Relaxed structures from a DFT study of Pd on Si's site in Si2CN4 (Aea2)

They can include metastable forms and reference structures, such as a clean host or a free molecule. Learned potentials proposed many of the starting structures, and made any amorphous part.

A periodic cell (C24N96PdSi47, charge +2), relaxed in r2SCAN with forces of up to 0.13 eV/Å left:
168
Lattice="0 -13.9259 0 0 0 -14.5487 10.9346 -6.963 -7.2743" pbc="T T T"
N 10.868 -8.283 -21.562
C 10.854 -7.136 -21.193
N 10.255 -17.07 -21.069
N 10.792 -19.902 -20.797
Si 7.662 -18.113 -19.386
Si 10.436 -16.808 -19.373
Si 8.759 -9.821 -19.403
N 8.443 -8.177 -19.2
C 8.184 -6.999 -19.159
N 10.8 -15.182 -19.11
N 7.923 -5.825 -19.065
N 10.275 -10.185 -18.658
N 8.91 -17.171 -18.649
N 7.525 -10.754 -18.648
Si 8.749 -16.762 -16.982
Si 7.683 -11.116 -16.973
Si 10.426 -9.807 -16.984
Si 4.969 -9.741 -16.985
Si 5.989 -4.106 -16.972
N 8.393 -15.127 -16.759
C 8.201 -13.937 -16.756
N 8.007 -12.748 -16.696
N 10.776 -8.176 -16.745
N 5.258 -8.111 -16.665
C 5.423 -6.915 -16.708
N 5.569 -5.719 -16.683
N 7.513 -17.702 -16.233
N 10.261 -17.12 -16.228
N 6.178 -10.707 -16.227
N 3.47 -10.195 -16.238
N 8.915 -10.163 -16.231
N 4.795 -3.094 -16.226
Si 7.672 -18.07 -14.563
Si 10.409 -16.74 -14.557
Pd 0.497 -11.46 -14.641
Si 6.018 -11.091 -14.557
Si 3.276 -9.793 -14.575
Si 8.752 -9.778 -14.561
Si 2.244 -4.16 -14.567
Si 4.947 -16.713 -14.535
C 2.72 -6.996 -14.39
N 2.645 -5.795 -14.393
N 10.756 -15.109 -14.304
C 5.452 -13.898 -14.289
N 5.622 -12.705 -14.293
N 2.785 -8.202 -14.344
N 8.38 -8.152 -14.316
C 8.206 -6.96 -14.334
N 8.028 -5.769 -14.293
N 5.267 -15.087 -14.224
N 6.166 -17.689 -13.808
N 8.893 -17.108 -13.814
N 2.207 -10.9 -13.787
N 7.523 -10.729 -13.799
N 4.783 -10.124 -13.801
N 10.261 -10.135 -13.8
N 0.717 -3.885 -13.798
N 3.438 -3.198 -13.794
Si 8.723 -16.731 -12.149
Si 2.239 -11.167 -12.073
Si 7.686 -11.094 -12.124
Si 4.942 -9.78 -12.111
Si 10.413 -9.754 -12.131
Si 0.557 -4.21 -12.109
Si 6.008 -4.143 -12.139
Si 3.273 -2.858 -12.116
C 10.914 -20.851 -11.879
N 2.853 -15.169 -11.853
N 8.295 -15.119 -11.896
C 8.185 -13.918 -11.909
N 8.075 -12.718 -11.861
N 5.307 -8.154 -11.87
N 10.783 -8.123 -11.879
C 0.019 -7.024 -11.867
C 5.47 -6.96 -11.906
N 5.632 -5.767 -11.887
C 2.749 -13.97 -11.826
N 0.166 -5.828 -11.84
N 2.639 -12.771 -11.742
N 7.527 -17.721 -11.386
N 10.255 -17.03 -11.395
N 0.718 -10.799 -11.361
N 6.168 -10.744 -11.377
N 3.437 -10.152 -11.358
N 8.902 -10.121 -11.373
N 2.072 -3.845 -11.371
N 4.795 -3.185 -11.374
Si 7.663 -18.109 -9.718
Si 4.951 -16.749 -9.698
Si 10.338 -16.634 -9.73
Si 0.552 -11.134 -9.678
Si 6.009 -11.118 -9.705
Si 3.278 -9.789 -9.681
Si 8.745 -9.804 -9.691
Si 2.226 -4.165 -9.684
C 5.484 -13.934 -9.47
C 10.888 -13.85 -9.463
N 8.006 -5.811 -9.457
C 0.018 -0.021 -9.457
N 5.33 -15.129 -9.437
N 10.48 -14.986 -9.436
N 0.194 -12.756 -9.38
N 5.641 -12.741 -9.443
N 2.907 -8.169 -9.412
N 8.428 -8.179 -9.355
C 2.753 -6.974 -9.429
C 8.215 -6.996 -9.44
N 2.6 -5.779 -9.382
N 6.169 -17.721 -8.95
N 7.527 -10.772 -8.952
N 3.436 -3.177 -8.954
N 8.908 -17.185 -8.944
N 2.062 -10.759 -8.934
N 10.257 -10.2 -8.946
N 4.799 -10.148 -8.949
N 0.71 -3.793 -8.946
Si 8.721 -16.795 -7.276
Si 2.214 -11.101 -7.256
Si 7.66 -11.149 -7.28
Si 10.418 -9.914 -7.268
Si 4.952 -9.787 -7.275
Si 5.997 -4.165 -7.275
Si 0.552 -4.141 -7.266
Si 3.288 -2.805 -7.281
N 8.333 -15.178 -7.016
N 2.929 -15.105 -7.017
C 8.18 -13.98 -7.049
C 2.746 -13.914 -7.02
N 8.011 -12.789 -7.032
N 2.563 -12.724 -6.957
N 5.344 -8.172 -6.993
C 0.01 -6.956 -7.037
C 5.465 -6.974 -7.035
N 0.197 -5.766 -6.982
N 5.584 -5.775 -7.017
N 7.525 -17.775 -6.523
N 6.161 -10.769 -6.526
N 0.697 -10.727 -6.515
N 8.907 -10.221 -6.525
N 3.434 -10.124 -6.523
N 2.067 -3.764 -6.527
N 4.803 -3.167 -6.526
Si 4.956 -16.711 -4.856
Si 3.283 -9.747 -4.855
Si 2.23 -4.111 -4.853
Si 0.527 -11.082 -4.844
Si 6.003 -11.091 -4.844
N 5.346 -15.091 -4.597
C 5.462 -13.892 -4.598
N 2.851 -8.139 -4.562
C 2.734 -6.936 -4.599
N 2.608 -5.737 -4.568
N 0.107 -12.689 -4.534
N 5.569 -12.692 -4.53
N 6.158 -17.687 -4.099
N 2.083 -10.777 -4.118
N 4.808 -10.078 -4.112
N 0.711 -3.748 -4.108
N 3.431 -3.114 -4.101
Si 2.201 -11.065 -2.439
Si 0.591 -4.103 -2.442
Si 3.289 -2.736 -2.432
N 2.903 -14.995 -2.187
C 2.544 -13.858 -2.072
N 0.345 -5.753 -2.15
N 2.157 -12.701 -1.901
N 0.757 -10.447 -1.744
N 2.075 -3.69 -1.67

A periodic cell (C24N96PdSi47, charge -4), relaxed in r2SCAN:
168
Lattice="0 -13.9259 0 0 0 -14.5487 10.9346 -6.963 -7.2743" pbc="T T T"
C 10.568 -7.084 -21.428
N 10.165 -16.73 -21.034
Si 7.66 -18.089 -19.407
Si 10.366 -16.716 -19.415
Si 8.807 -9.77 -19.414
C 8.176 -6.976 -19.153
N 8.455 -8.151 -19.108
N 7.84 -5.822 -19.094
C 10.904 -13.954 -18.941
N 10.664 -15.121 -18.777
N 7.6 -10.755 -18.65
N 8.878 -17.193 -18.596
N 10.301 -10.158 -18.643
Si 7.746 -11.141 -16.98
Si 4.995 -9.845 -16.973
Si 10.451 -9.776 -16.979
Si 5.963 -4.182 -16.988
Si 8.718 -16.808 -16.948
C 5.49 -7.012 -16.761
N 5.531 -5.803 -16.754
N 8.268 -15.18 -16.682
C 8.218 -13.977 -16.737
N 8.161 -12.768 -16.736
N 5.451 -8.215 -16.711
N 10.818 -8.149 -16.711
N 3.503 -10.223 -16.257
N 7.475 -17.778 -16.227
N 10.227 -17.131 -16.173
N 6.236 -10.808 -16.225
N 8.944 -10.152 -16.218
N 4.764 -3.208 -16.222
Si 7.619 -18.093 -14.552
Si 4.897 -16.753 -14.556
Si 3.277 -9.903 -14.578
Si 10.386 -16.771 -14.486
Si 6.064 -11.114 -14.537
Si 8.785 -9.792 -14.543
Si 2.22 -4.246 -14.535
N 2.962 -8.22 -14.382
N 5.264 -15.12 -14.315
N 10.625 -15.083 -14.323
C 5.491 -13.937 -14.307
C 10.884 -13.911 -14.316
N 8.4 -8.168 -14.28
C 2.814 -7.033 -14.334
C 8.179 -6.983 -14.303
N 7.947 -5.803 -14.266
N 5.739 -12.757 -14.237
N 2.7 -5.827 -14.223
N 0.106 -1.302 -14.192
N 6.113 -17.716 -13.798
N 8.816 -17.111 -13.838
N 7.59 -10.77 -13.79
N 4.88 -10.116 -13.82
N 10.293 -10.119 -13.783
N 0.697 -3.939 -13.798
N 3.396 -3.198 -13.801
N 2.25 -10.852 -13.709
Si 8.624 -16.68 -12.182
Si 2.18 -11.122 -12.106
Si 7.729 -11.077 -12.102
Si 4.938 -9.81 -12.134
Si 10.463 -9.738 -12.098
Si 0.557 -4.21 -12.113
Si 5.963 -4.151 -12.12
Si 3.245 -2.806 -12.134
C 10.92 -20.853 -11.998
N 7.996 -15.091 -12.045
N 2.898 -15.117 -11.858
C 8.077 -13.892 -11.941
C 5.428 -6.972 -11.88
N 5.556 -5.772 -11.865
C 2.677 -13.929 -11.786
N 8.141 -12.692 -11.787
N 5.295 -8.169 -11.832
N 10.894 -8.14 -11.834
N 0.209 -5.805 -11.738
N 2.472 -12.755 -11.627
N 10.144 -16.826 -11.505
N 7.474 -17.717 -11.387
N 6.2 -10.733 -11.376
N 8.927 -10.079 -11.366
N 2.067 -3.803 -11.365
N 4.761 -3.167 -11.375
N 0.683 -10.697 -11.345
N 3.462 -10.193 -11.324
Si 10.361 -16.876 -9.757
Si 7.643 -18.062 -9.7
Si 4.92 -16.721 -9.705
Si 0.54 -11.068 -9.684
Si 6.053 -11.08 -9.7
Si 3.295 -9.803 -9.674
Si 8.815 -9.758 -9.671
Si 2.225 -4.145 -9.692
N 5.245 -15.08 -9.468
C 0.036 -13.911 -9.457
C 5.486 -13.901 -9.475
N 7.89 -5.799 -9.483
N 10.923 -15.281 -9.366
N 0.188 -12.719 -9.405
N 5.721 -12.719 -9.426
N 2.967 -8.148 -9.428
N 8.528 -8.123 -9.362
C 2.79 -6.958 -9.444
C 8.231 -6.953 -9.436
N 2.625 -5.761 -9.395
N 8.834 -17.095 -8.969
N 7.557 -10.704 -8.952
N 6.122 -17.683 -8.948
N 2.044 -10.702 -8.894
N 10.29 -10.235 -8.932
N 4.826 -10.142 -8.941
N 0.715 -3.791 -8.937
N 3.412 -3.144 -8.939
Si 8.732 -16.692 -7.273
N 7.965 -15.116 -7.282
Si 7.742 -11.103 -7.28
Si 5 -9.766 -7.275
Si 10.503 -9.78 -7.253
Si 0.555 -4.141 -7.26
Si 5.987 -4.106 -7.265
Si 3.259 -2.765 -7.264
C 8.053 -13.923 -7.168
Si 2.173 -11.024 -7.19
C 5.483 -6.933 -7.061
N 2.86 -15.071 -7.013
C 2.72 -13.867 -7.021
N 2.585 -12.673 -6.986
N 8.126 -12.717 -7.01
N 5.432 -8.14 -7.044
N 0.195 -5.763 -6.987
N 5.524 -5.727 -7.027
N 10.193 -19.885 -6.793
N 7.494 -17.709 -6.521
N 6.218 -10.741 -6.534
N 3.485 -10.085 -6.54
N 8.943 -10.133 -6.53
N 2.064 -3.763 -6.517
N 4.772 -3.12 -6.515
N 0.699 -10.652 -6.415
N 0.018 -12.704 -4.891
Si 6.091 -11.105 -4.861
Si 4.92 -16.727 -4.828
Si 3.36 -9.786 -4.846
Si 2.209 -4.15 -4.844
C 5.502 -13.919 -4.603
N 5.761 -12.744 -4.614
Si 0.503 -11.043 -4.567
N 3.097 -8.123 -4.58
C 2.84 -6.951 -4.622
N 2.603 -5.767 -4.613
N 5.25 -15.096 -4.531
N 6.135 -17.698 -4.1
N 2.174 -10.727 -4.147
N 4.891 -10.144 -4.117
N 0.692 -3.83 -4.09
N 3.409 -3.179 -4.089
N 0.372 -11.305 -2.658
N 2.887 -12.827 -2.538
Si 2.159 -11.232 -2.413
Si 0.54 -4.268 -2.416
Si 3.229 -2.856 -2.4
C 2.842 -14.004 -2.317
C 0.088 -7.12 -2.172
N 0.197 -5.908 -2.203
N 2.82 -15.198 -2.062
N 2.067 -3.91 -1.675
Pd 0.81 -11.204 -0.588

A periodic cell (C24N96PdSi47, charge -3, atomic moments summing to 0.8 μB), relaxed in r2SCAN with forces of up to 0.14 eV/Å left:
168
Lattice="0 -13.9259 0 0 0 -14.5487 10.9346 -6.963 -7.2743" pbc="T T T"
N 10.146 -16.615 -21.027
C 10.852 -7.182 -20.955
N 10.729 -20.151 -20.226
Si 7.66 -18.081 -19.403
Si 10.359 -16.664 -19.413
Si 8.762 -9.773 -19.429
C 8.136 -6.977 -19.164
N 8.378 -8.16 -19.14
N 7.815 -5.818 -19.109
C 10.889 -13.926 -18.916
N 10.624 -15.083 -18.719
N 7.546 -10.748 -18.667
N 10.267 -10.145 -18.666
N 8.876 -17.184 -18.6
Si 8.714 -16.781 -16.96
Si 7.704 -11.124 -16.998
Si 4.939 -9.816 -16.976
Si 10.419 -9.752 -17.002
Si 5.983 -4.16 -16.974
N 8.101 -12.753 -16.753
N 8.264 -15.161 -16.66
C 8.188 -13.959 -16.738
N 5.331 -8.182 -16.722
N 10.761 -8.121 -16.746
C 5.459 -6.984 -16.748
N 5.588 -5.784 -16.716
N 3.443 -10.201 -16.25
N 7.491 -17.749 -16.202
N 10.23 -17.107 -16.202
N 6.192 -10.772 -16.245
N 8.912 -10.145 -16.237
N 4.768 -3.195 -16.22
Pd 0.394 -11.974 -14.611
Si 6.027 -11.103 -14.561
Si 3.234 -9.906 -14.551
Si 8.755 -9.789 -14.561
Si 7.651 -18.075 -14.53
Si 4.911 -16.751 -14.548
Si 10.392 -16.749 -14.541
Si 2.213 -4.235 -14.542
N 5.288 -15.122 -14.286
N 10.742 -15.105 -14.289
C 5.474 -13.93 -14.322
C 10.921 -13.914 -14.329
N 5.677 -12.742 -14.3
N 2.902 -8.233 -14.33
N 8.366 -8.164 -14.298
C 2.772 -7.04 -14.332
C 8.195 -6.971 -14.303
N 2.671 -5.83 -14.275
N 0.016 -1.284 -14.335
N 8.022 -5.779 -14.246
N 6.136 -17.711 -13.793
N 8.874 -17.108 -13.796
N 2.187 -10.926 -13.796
N 7.555 -10.769 -13.813
N 4.844 -10.108 -13.837
N 10.266 -10.13 -13.802
N 0.686 -3.92 -13.811
N 3.403 -3.199 -13.805
Si 2.167 -11.117 -12.165
Si 4.927 -9.784 -12.154
Si 8.739 -16.748 -12.112
Si 7.689 -11.098 -12.129
Si 10.427 -9.782 -12.117
Si 0.543 -4.189 -12.124
Si 5.987 -4.136 -12.114
Si 3.245 -2.781 -12.14
N 2.878 -15.09 -11.901
N 8.338 -15.115 -11.879
C 8.202 -13.919 -11.889
N 5.322 -8.152 -11.866
N 10.83 -8.167 -11.852
C 5.461 -6.956 -11.887
C 2.709 -13.893 -11.798
N 8.062 -12.721 -11.846
N 0.225 -5.788 -11.753
N 5.603 -5.757 -11.843
N 2.571 -12.711 -11.615
N 7.503 -17.704 -11.375
N 10.244 -17.098 -11.391
N 6.171 -10.738 -11.395
N 0.694 -10.645 -11.375
N 3.433 -10.137 -11.383
N 8.904 -10.126 -11.381
N 2.052 -3.767 -11.378
N 4.768 -3.157 -11.385
Si 7.675 -18.053 -9.688
Si 10.459 -16.877 -9.651
Si 4.928 -16.726 -9.711
Si 0.532 -11.057 -9.738
Si 6.017 -11.085 -9.716
Si 3.28 -9.772 -9.727
Si 8.773 -9.78 -9.692
Si 2.208 -4.126 -9.71
N 5.236 -15.084 -9.479
C 0.003 -13.886 -9.5
C 5.457 -13.901 -9.482
C 8.206 -6.963 -9.47
C 2.754 -6.943 -9.462
N 7.964 -5.783 -9.466
N 10.841 -15.213 -9.441
N 0.178 -12.697 -9.432
N 5.67 -12.715 -9.427
N 8.421 -8.15 -9.432
N 2.942 -8.131 -9.432
N 2.576 -5.749 -9.422
N 6.15 -17.67 -8.952
N 8.895 -17.127 -8.951
N 2.044 -10.701 -8.956
N 7.527 -10.729 -8.966
N 10.267 -10.205 -8.955
N 4.797 -10.129 -8.966
N 0.699 -3.752 -8.955
N 3.42 -3.161 -8.949
N 7.891 -15.115 -7.351
Si 8.723 -16.651 -7.272
Si 2.203 -11.07 -7.29
Si 7.698 -11.112 -7.29
Si 4.961 -9.764 -7.296
Si 10.463 -9.795 -7.274
Si 0.542 -4.13 -7.287
Si 6.008 -4.111 -7.273
Si 3.264 -2.8 -7.275
C 7.981 -13.926 -7.196
C 2.727 -13.902 -7.059
C 5.461 -6.936 -7.069
N 5.575 -5.738 -7.054
N 2.869 -15.101 -7.021
N 2.585 -12.706 -7.04
N 8.052 -12.727 -6.998
N 5.336 -8.137 -7.03
N 0.162 -5.757 -7.036
N 3.446 -10.12 -6.557
N 7.511 -17.708 -6.523
N 0.696 -10.723 -6.525
N 6.176 -10.731 -6.544
N 8.912 -10.152 -6.544
N 2.051 -3.776 -6.528
N 4.772 -3.155 -6.52
Si 6.034 -11.096 -4.87
Si 3.304 -9.794 -4.874
Si 2.204 -4.154 -4.854
Si 4.921 -16.734 -4.839
Si 0.553 -11.085 -4.833
N 0.174 -12.737 -4.67
N 5.247 -15.096 -4.585
C 0.035 -13.929 -4.642
C 5.461 -13.91 -4.615
N 5.676 -12.726 -4.599
N 2.942 -8.159 -4.609
C 2.768 -6.969 -4.64
N 2.601 -5.775 -4.62
N 2.107 -10.769 -4.168
N 6.138 -17.684 -4.089
N 4.82 -10.139 -4.119
N 0.686 -3.825 -4.106
N 3.408 -3.185 -4.094
Si 2.217 -11.181 -2.465
N 2.821 -12.786 -2.415
Si 0.529 -4.23 -2.425
Si 3.234 -2.853 -2.405
C 2.813 -13.978 -2.271
C 0.031 -7.058 -2.201
N 0.153 -5.849 -2.199
N 2.838 -15.179 -2.102
N 0.691 -10.976 -1.88
N 2.052 -3.878 -1.679

A periodic cell (C24N96PdSi47, charge -1, atomic moments summing to 0.8 μB), relaxed in r2SCAN:
168
Lattice="0 -13.9259 0 0 0 -14.5487 10.9346 -6.963 -7.2743" pbc="T T T"
N 10.834 -8.211 -21.549
N 10.189 -17.089 -21.073
C 10.878 -7.104 -21.031
Si 7.65 -18.098 -19.402
Si 10.412 -16.81 -19.425
Si 8.755 -9.8 -19.404
N 8.4 -8.172 -19.152
C 8.16 -6.99 -19.157
N 10.715 -15.157 -19.115
C 10.912 -13.972 -19.143
N 7.893 -5.817 -19.098
N 7.532 -10.759 -18.651
N 10.265 -10.17 -18.658
N 8.894 -17.177 -18.642
Si 8.732 -16.771 -16.987
Si 7.693 -11.114 -16.975
Si 4.96 -9.773 -16.971
Si 10.422 -9.783 -16.99
Si 5.976 -4.12 -16.977
C 8.203 -13.941 -16.755
N 8.346 -15.137 -16.741
N 8.055 -12.743 -16.709
N 10.792 -8.157 -16.741
N 5.311 -8.136 -16.704
C 5.44 -6.937 -16.731
N 5.561 -5.736 -16.698
N 7.498 -17.718 -16.231
N 10.246 -17.109 -16.228
N 6.19 -10.73 -16.223
N 3.474 -10.191 -16.225
N 8.912 -10.145 -16.23
N 4.783 -3.109 -16.232
Pd 0.425 -11.574 -14.657
Si 7.65 -18.069 -14.559
Si 10.393 -16.737 -14.559
Si 8.749 -9.776 -14.557
Si 2.221 -4.162 -14.567
Si 4.923 -16.712 -14.545
Si 6.026 -11.077 -14.542
Si 3.274 -9.83 -14.542
C 2.742 -6.992 -14.379
N 2.643 -5.785 -14.374
N 5.269 -15.084 -14.255
N 10.731 -15.099 -14.301
C 5.451 -13.892 -14.295
C 10.907 -13.907 -14.314
N 5.63 -12.7 -14.276
N 2.85 -8.191 -14.336
N 8.344 -8.158 -14.3
C 8.175 -6.964 -14.323
N 7.999 -5.773 -14.285
N 6.142 -17.686 -13.809
N 8.878 -17.113 -13.821
N 2.23 -10.905 -13.774
N 7.552 -10.758 -13.798
N 4.842 -10.071 -13.807
N 10.266 -10.107 -13.801
N 0.697 -3.861 -13.808
N 3.418 -3.178 -13.799
N 0.01 -12.973 -13.234
Si 8.702 -16.721 -12.156
Si 2.234 -11.149 -12.11
Si 7.696 -11.089 -12.116
Si 4.948 -9.76 -12.119
Si 10.414 -9.732 -12.126
Si 0.541 -4.201 -12.127
Si 5.981 -4.122 -12.134
Si 3.243 -2.811 -12.128
N 8.226 -15.107 -11.976
C 10.903 -20.827 -11.883
N 2.818 -15.13 -11.866
C 8.163 -13.906 -11.914
N 10.784 -8.103 -11.87
C 5.459 -6.94 -11.874
N 5.591 -5.74 -11.862
C 2.736 -13.926 -11.782
N 8.09 -12.705 -11.802
N 5.326 -8.136 -11.821
N 0.164 -5.813 -11.824
N 2.663 -12.733 -11.625
N 7.501 -17.702 -11.389
N 10.224 -17.007 -11.402
N 0.729 -10.729 -11.357
N 6.176 -10.734 -11.377
N 3.447 -10.131 -11.36
N 8.902 -10.101 -11.374
N 2.055 -3.818 -11.378
N 4.771 -3.144 -11.384
Si 7.648 -18.065 -9.712
Si 4.925 -16.73 -9.707
Si 10.336 -16.627 -9.708
Si 0.547 -11.102 -9.703
Si 6.012 -11.097 -9.704
Si 3.279 -9.781 -9.693
Si 8.741 -9.769 -9.689
Si 2.206 -4.15 -9.698
N 10.408 -14.942 -9.535
C 0.013 -13.922 -9.475
C 5.468 -13.914 -9.464
C 10.823 -13.815 -9.489
C 8.175 -6.961 -9.461
N 5.291 -15.106 -9.432
N 0.169 -12.73 -9.409
N 5.646 -12.723 -9.433
N 2.913 -8.153 -9.408
N 8.329 -8.156 -9.417
C 2.751 -6.96 -9.439
N 2.592 -5.764 -9.4
N 8.015 -5.768 -9.446
N 6.13 -17.711 -8.963
N 8.847 -17.104 -8.964
N 7.529 -10.756 -8.952
N 3.413 -3.16 -8.958
N 2.055 -10.738 -8.934
N 4.798 -10.137 -8.942
N 10.252 -10.125 -8.945
N 0.694 -3.785 -8.947
Si 8.713 -16.777 -7.275
Si 2.199 -11.086 -7.258
Si 7.679 -11.132 -7.277
Si 4.951 -9.783 -7.269
Si 10.426 -9.808 -7.259
Si 0.538 -4.133 -7.27
Si 5.975 -4.148 -7.286
Si 3.258 -2.802 -7.283
C 8.141 -13.962 -7.05
N 8.237 -15.161 -7.02
N 2.877 -15.105 -7.016
C 2.719 -13.909 -7.029
N 8.026 -12.759 -7.02
N 2.558 -12.716 -6.978
N 5.329 -8.162 -6.99
C 5.44 -6.962 -7.045
N 0.143 -5.75 -6.991
N 5.542 -5.762 -7.04
N 7.486 -17.76 -6.534
N 6.168 -10.754 -6.524
N 0.686 -10.71 -6.514
N 8.902 -10.181 -6.524
N 3.434 -10.129 -6.522
N 2.054 -3.776 -6.525
N 4.774 -3.156 -6.536
Si 4.938 -16.722 -4.861
Si 6.011 -11.093 -4.845
Si 0.517 -11.046 -4.828
Si 3.282 -9.764 -4.847
Si 2.21 -4.116 -4.845
N 5.324 -15.099 -4.61
C 5.466 -13.903 -4.615
N 0.081 -12.664 -4.566
N 5.601 -12.707 -4.557
N 2.889 -8.137 -4.577
C 2.74 -6.939 -4.603
N 2.589 -5.742 -4.571
N 6.14 -17.69 -4.102
N 2.073 -10.754 -4.115
N 4.809 -10.102 -4.108
N 0.696 -3.739 -4.104
N 3.419 -3.127 -4.103
Si 2.151 -11.022 -2.406
Si 0.559 -4.088 -2.424
Si 3.271 -2.729 -2.43
N 2.938 -15 -2.208
C 2.587 -13.849 -2.123
N 0.285 -5.716 -2.12
N 2.21 -12.7 -1.985
N 0.707 -10.468 -1.758
N 2.061 -3.692 -1.673

A periodic cell (C24N96PdSi47, charge +1, atomic moments summing to 0.8 μB), relaxed in r2SCAN:
168
Lattice="0 -13.9259 0 0 0 -14.5487 10.9346 -6.963 -7.2743" pbc="T T T"
N 10.827 -8.234 -21.542
C 10.818 -7.091 -21.163
N 10.253 -17.014 -21.077
N 10.762 -19.86 -20.75
Si 7.657 -18.102 -19.391
Si 10.424 -16.78 -19.38
Si 8.742 -9.806 -19.398
N 8.393 -8.173 -19.182
C 8.16 -6.99 -19.154
N 10.761 -15.153 -19.079
C 10.929 -13.961 -19.133
N 7.92 -5.812 -19.074
N 8.902 -17.161 -18.65
N 7.518 -10.76 -18.652
N 10.26 -10.167 -18.658
Si 8.732 -16.759 -16.983
Si 7.677 -11.118 -16.976
Si 10.415 -9.791 -16.981
Si 4.963 -9.746 -16.988
Si 5.985 -4.11 -16.976
C 8.185 -13.939 -16.751
N 8.347 -15.133 -16.744
N 8.015 -12.746 -16.7
N 10.774 -8.164 -16.729
N 5.269 -8.117 -16.675
C 5.417 -6.919 -16.72
N 5.548 -5.721 -16.697
N 7.509 -17.718 -16.233
N 10.251 -17.104 -16.233
N 6.168 -10.718 -16.229
N 3.459 -10.184 -16.244
N 8.9 -10.155 -16.232
N 4.79 -3.097 -16.23
Si 7.666 -18.074 -14.562
Si 10.401 -16.732 -14.561
Pd 0.474 -11.452 -14.631
Si 6.005 -11.096 -14.558
Si 3.266 -9.789 -14.578
Si 8.736 -9.777 -14.561
Si 2.226 -4.147 -14.569
Si 4.938 -16.72 -14.54
C 2.709 -6.986 -14.393
N 2.62 -5.785 -14.395
N 10.753 -15.104 -14.294
C 5.445 -13.904 -14.292
C 10.925 -13.911 -14.31
N 5.609 -12.71 -14.289
N 2.791 -8.192 -14.346
N 8.347 -8.159 -14.3
C 8.188 -6.965 -14.326
N 8.022 -5.772 -14.288
N 5.266 -15.094 -14.233
N 6.156 -17.694 -13.807
N 8.886 -17.107 -13.819
N 2.196 -10.894 -13.794
N 7.515 -10.743 -13.803
N 4.776 -10.121 -13.804
N 10.25 -10.125 -13.804
N 0.703 -3.846 -13.803
N 3.43 -3.197 -13.794
Si 8.709 -16.726 -12.156
Si 2.228 -11.152 -12.078
Si 7.676 -11.092 -12.124
Si 4.936 -9.773 -12.115
Si 10.4 -9.744 -12.135
Si 0.544 -4.186 -12.115
Si 6 -4.139 -12.134
Si 3.264 -2.842 -12.118
C 10.895 -20.841 -11.88
N 2.849 -15.15 -11.871
N 8.275 -15.112 -11.918
C 8.177 -13.91 -11.911
N 5.316 -8.15 -11.878
N 10.767 -8.113 -11.877
C 5.47 -6.955 -11.9
N 5.621 -5.761 -11.865
C 2.74 -13.951 -11.827
N 8.075 -12.709 -11.842
N 0.154 -5.803 -11.849
N 2.629 -12.753 -11.724
N 7.521 -17.717 -11.386
N 10.244 -17.02 -11.4
N 0.714 -10.763 -11.364
N 6.157 -10.743 -11.379
N 3.426 -10.133 -11.364
N 8.889 -10.112 -11.377
N 2.059 -3.825 -11.375
N 4.787 -3.172 -11.377
Si 7.661 -18.089 -9.715
Si 4.942 -16.743 -9.7
Si 10.332 -16.614 -9.735
Si 0.538 -11.121 -9.687
Si 5.998 -11.114 -9.705
Si 3.268 -9.78 -9.686
Si 8.727 -9.784 -9.698
Si 2.212 -4.154 -9.69
N 10.504 -14.969 -9.463
C 5.473 -13.928 -9.463
C 10.875 -13.822 -9.465
C 0.001 -0.007 -9.463
N 5.319 -15.123 -9.433
N 0.16 -12.74 -9.411
N 5.63 -12.734 -9.431
N 2.899 -8.16 -9.412
N 8.354 -8.168 -9.389
C 2.744 -6.965 -9.439
C 8.197 -6.975 -9.447
N 2.591 -5.771 -9.402
N 8.052 -5.779 -9.436
N 6.159 -17.719 -8.955
N 8.895 -17.143 -8.95
N 7.519 -10.767 -8.955
N 4.79 -10.138 -8.951
N 0.695 -3.791 -8.951
N 3.427 -3.172 -8.955
N 2.051 -10.752 -8.94
N 10.247 -10.142 -8.95
Si 8.716 -16.773 -7.276
Si 2.204 -11.1 -7.262
Si 7.659 -11.132 -7.281
Si 10.405 -9.868 -7.268
Si 4.944 -9.78 -7.277
Si 5.994 -4.155 -7.279
Si 0.538 -4.137 -7.272
Si 3.272 -2.805 -7.281
N 8.292 -15.162 -7.012
N 2.9 -15.108 -7.014
C 8.167 -13.961 -7.044
C 2.737 -13.914 -7.026
N 8.021 -12.767 -7.024
N 2.572 -12.721 -6.971
N 5.33 -8.164 -6.992
C 5.458 -6.967 -7.038
N 0.158 -5.755 -6.986
N 5.586 -5.769 -7.022
N 7.521 -17.765 -6.528
N 6.156 -10.759 -6.529
N 0.687 -10.726 -6.524
N 8.896 -10.191 -6.524
N 3.425 -10.12 -6.531
N 2.056 -3.774 -6.528
N 4.791 -3.165 -6.533
Si 4.946 -16.716 -4.862
Si 0.517 -11.074 -4.852
Si 3.274 -9.749 -4.862
Si 2.212 -4.112 -4.852
Si 5.996 -11.092 -4.849
N 5.321 -15.092 -4.599
C 5.449 -13.895 -4.607
N 2.841 -8.141 -4.565
C 2.717 -6.939 -4.597
N 2.582 -5.74 -4.561
N 0.085 -12.678 -4.542
N 5.566 -12.696 -4.546
N 6.149 -17.685 -4.103
N 2.073 -10.775 -4.125
N 4.8 -10.08 -4.117
N 0.696 -3.736 -4.109
N 3.424 -3.124 -4.104
Si 2.196 -11.065 -2.444
Si 0.568 -4.074 -2.439
Si 3.283 -2.739 -2.436
N 2.908 -14.996 -2.204
C 2.547 -13.859 -2.093
N 0.293 -5.713 -2.129
N 2.153 -12.705 -1.925
N 0.742 -10.455 -1.746
N 2.058 -3.677 -1.672
